Calculated properties

## Mg₃ZnO₄ (P4/mmm, No. 123), uniaxial strain ε = -1.2% along [001]
rigid-ion Morse (force field) results
volume per atom: 9.4 Å3/atom

## Ba₂SnTiO₆ (P4/mmm, No. 123), (110) in-plane biaxial strain of +3%
DFT (PBEsol) results
out-of-plane strain normal to (110): -1.811 %

## Sr2CaO3 (P-3m1), -2.4% biaxial strain in the (0001) plane
GW (G₀W₀@PBE) results
calculated band gap: 5.13 eV

## anti-NiAs-type NbN
MACE-MPA-0 (machine-learned potential) results
Debye temperature Θ_D from the average sound velocity: 661.4 K
expt.: NbN (phase not stated): Debye temperature 309 K

## Sn₇Si (P3m1, No. 156), (0001) in-plane biaxial strain of -0.75%
DFT (LDA) results
strain energy: 1.296 meV atom⁻¹
average in-plane stress (tensile positive): -0.904 GPa

## Pb₂HfRuO₆ (C2/m, No. 12)
DFT (PBE) results
crystal density: 9.826 g/cm^3
mean NN distance: 2.139 Å
lattice constant a: 9.910 Å
b: 5.733 Å
lattice parameter c: 5.766 Å
β (conventional cell): 125.4 deg

## Cs4RhCuC4 (P-3m1), +1.5% biaxial strain in the (11-20) plane
vdW-DF results
remark: doubtful
directionally averaged hole effective mass (harmonic mean): 5.385 m0

## O3-NaScO₂, (0001) in-plane biaxial strain of +4.5%
rSCAN results
strain energy: 45.52 meV atom⁻¹
average in-plane stress (tensile positive): 13.19 GPa

## zinc-blende ZnS (F-43m)
Stillinger-Weber (force field) results
Hill-averaged shear modulus G_H: 21.84 GPa
VRH-averaged elastic modulus E: 59.99 GPa
elastic stiffness coefficient c11: 104.6 GPa
elastic stiffness coefficient c12: 66.18 GPa
elastic stiffness coefficient c44: 23.81 GPa
Poisson's ratio ν_H in the Hill approximation: 0.373
expt.: shear modulus 32.3 GPa (sphalerite), Young's modulus 74.5 GPa (Cleartran), C11 108 GPa (cubic, single crystal, 298 K), C12 65 GPa (cubic, single crystal), C44 46.1 GPa (zincblende, 300 K), Poisson's ratio 0.29 (sphalerite, CVD material)

## NiCu₂Sn (Pmmn, No. 59)
DFT (PBE) results
density of states within about 0.2 eV of the Fermi energy: 0.462 states/eV per atom

## Mo6PtAl (Pm-3)
EAM (force field) results
remark: without LO-TO splitting
highest optical phonon frequency at Γ: 332 cm-1

## Cu2ZnSnS4 (I-4), +2% biaxial strain in the (001) plane, other dimensions held
CHGNet 0.3.0 (machine-learned potential) results
strain energy: 6.060 meV atom⁻¹
average in-plane stress (tensile positive): 2.311 GPa

## zinc-blende GaAs
HSE06@PBE results
calculated band gap: 0.77 eV
expt.: band gap 1.41 eV (zincblende, 300 K, variable-angle spectroscopic ellipsometry)

## ZrHf₃O₈ (P4̄m2, No. 115)
DFT (PBE) results
volume per atom: 14.3 Å3/atom

## HfTiAs2Br2, sheet, +4% biaxial strain in its plane
DFT (LDA) results
remark: doubtful
EA: 4.39 eV

## Sn₅S₂Se₃ (C2/m, No. 12)
DFT (PBEsol) results
crystal density: 5.917 g/cm^3
mean NN distance: 2.899 Å
lattice constant a: 13.73 Å
b: 4.147 Å
lattice parameter c: 10.12 Å
β (conventional cell): 119.4 deg

## Mg₂SiSe₆S, free-standing 2D crystal, strained -0.75% along both in-plane axes
PW91 results
remark: doubtful: the cells may differ in a second way, such as a distortion that only some of them made, so their differences needn't come from the stated change
ionization potential (IP): 5.96 eV

## AuAg₃In₃Ga (Amm2, No. 38), (010) in-plane biaxial strain of -2%
AM05 results
density of states within about 0.2 eV of the Fermi energy: 0.308 states/eV per atom
strain energy: 3.791 meV atom⁻¹
average in-plane stress (tensile positive): -0.971 GPa

## Sn2HfZrO6 (P4/mmm)
SevenNet-l3i5 (machine-learned potential) results
volume per atom: 14.5 Å3/atom

## MgCdNiO₃ (Cmc2₁, No. 36), using the MgCdZnO₃ cell parameters
WC results
density of states within about 0.4 eV of the Fermi energy: 0.329 states/eV per atom
spin polarization near E_F: -91.50 %
highest spin magnetic moment among all atomic sites: 1.556 μ_B

## Mg₂NiAlO₅ (Ima2, No. 46)
PBE+U results
volume per atom: 10.1 Å3/atom

## V₃WS₈ (Imm2, No. 44)
DFT (LDA) results
remark: doubtful: it includes the strain energy of another functional's geometry
ΔE_f: -1.12 eV per atom

## Ge₅Si₉ (R3m, No. 160), (0001) in-plane biaxial strain of -4.5%
MACE-MPA-0 (machine-learned potential) results
strain energy: 53.42 meV atom⁻¹
average in-plane stress (tensile positive): -9.341 GPa

## BiFeO3 (R3c), spins ferromagnetic
LDA+U results
highest spin magnetic moment among all atomic sites: 4.317 μ_B
expt.: BiFeO3 (perovskite, R3c): ordered moment 3.7 μB (for Fe, neutron diffraction)